HfZrSe4 (P21/c) / LDA / calculated band gap E_g 0.00 eV
CdHg2Zn2Te5 (Imm2, #44), +2.25% [100] uniaxial strain, lateral dimensions fixed / PBEsol / strain energy 3.440 meV per atom / σ (uniaxial, tension positive) 1.516 GPa
In2AlP3 (P-3m1, #164), ordering with P3m1 symmetry, 33% of pairs unlike / PBE / electronic DOS in a window of about ±0.4 eV centered on the Fermi energy 0.410 states/eV per atom / energy difference ΔE with respect to the P-3m1 arrangement having 33% dissimilar-atom pairs -1.608 meV per atom
Mg3Cd3Zn2O8 (Pmm2) / PBE / calculated band gap E_g 0.83 eV
HfTaSi4 (F222, #22), shear strain of +3.6% between the [100] and [010] directions / PBE / ⟨d_NN⟩ 2.591 Å / shortest bond length from Si to its first coordination sphere 2.564 Å / longest Si bond length in the first coordination shell 3.341 Å
CrFeGe (P-62m, #189) / PET-OMat-S (machine-learned potential) (remark: doubtful: it relaxed to a cell whose proportions differ from the given one's by over 8%) / atomic volume 13.1 Å³ per atom
cubic SrTiO3 (Pm-3m), +1% biaxial strain in the (001) plane / GW (G0W0@PBE) / calculated direct gap E_g,dir 3.511 eV; vs measured: unstrained SrTiO3 (perovskite, Pm-3m): smallest direct gap 3.75 eV (ellipsometry)
Al2PAs (R3m), at 3 GPa / PBE0@PBE / calculated band gap E_g 2.62 eV